Simulation summary

AgGa3As2Se2 (P-4m2)
functional: BLYP
atomic volume: 26.4 Å³/atom

GaAlBi2 (R3m)
functional: HSE06
atomic volume: 32.1 Å³/atom

Ga4NAs3 (Amm2)
functional: mBEEF
atomic volume: 19.8 Å³/atom

HfCo2Ga (Fm-3m)
functional: TPSS
atomic volume: 13.3 Å³/atom

Sc5AuS8 (F-43m)
functional: PET-OMAD-S+D3(BJ) (machine-learned potential)
atomic volume: 20.5 Å³/atom

Ca4AuCu (I422)
functional: PET-MAD-S 1.6 (machine-learned potential)
atomic volume: 28.9 Å³/atom

CrAsS4 (C2/m)
functional: rVV10
atomic volume: 19.6 Å³/atom

CdHgZn2S4 (Cm), at p = 4 GPa
functional: r2SCAN
atomic volume: 21.3 Å³/atom

W2MoC2Si (Amm2)
functional: MACE-MPA-0 (machine-learned potential)
atomic volume: 12.3 Å³/atom

Mg2ScNbO6 (Fm-3m)
functional: PBEsol
atomic volume: 12.4 Å³/atom

W3S8O (Cmmm)
functional: r2SCAN
atomic volume: 26.3 Å³/atom

MnP-type nickel monosilicide (Pnma)
functional: MS2
atomic volume: 11.7 Å³/atom
experiment: volume 12.09 Å³/atom (diffraction)

B5P2AsSb2 (C2)
functional: optB86b-vdW
atomic volume: 14.5 Å³/atom

PbZn3Te4 (P-43m)
functional: BLYP
atomic volume: 36.6 Å³/atom

RbK2ReO4 (I-4)
functional: LC-ωPBE
atomic volume: 19.6 Å³/atom

AgInSnSe4 (I-4)
functional: r²SCAN+SOC
atomic volume: 28.7 Å³/atom